Formula & Space group & Theory & Calculated electronic band gap [eV] & experimental value \\
\hline
trigonal Na6OTe2 & P-3m1, trigonal & HSE06 & 2.30 & - \\
monoclinic LaRuSi2 & P2_1/m, monoclinic & r2SCAN & 0.00 & - \\
tetragonal Cs2CaBr4 & I4/mmm, tetragonal & HSE06 & 5.61 & - \\
trigonal Rb2SnAs2Se6 & P-3, trigonal & HSE06 & 1.18 & - \\
BaSnF6 & R-3 & HSE06 & 7.87 & - \\
trigonal K2BaMnV2O8 & P-3m1, trigonal & HSE06 & 4.27 & - \\
cubic ZnSnF6 & Fm-3m, cubic & r2SCAN & 4.38 & - \\
cubic BaF2 & Fm-3m & r2SCAN+U & 7.41 & band gap = 10.6 eV (probably a direct gap, at 298 K, by two-photon absorption) \\
cubic Hg3Te2Br2 & I2_13, cubic & HSE06 & 2.55 & band gap = 2.5 eV \\
monoclinic SiClF3 & P2_1, monoclinic & HSE06 & 8.06 & - \\
cubic Ca2FeH6 & Fm-3m, cubic & r2SCAN & 2.05 & - \\
tetragonal FePd6Bi & P4/mmm, tetragonal & r2SCAN & 0.00 & - \\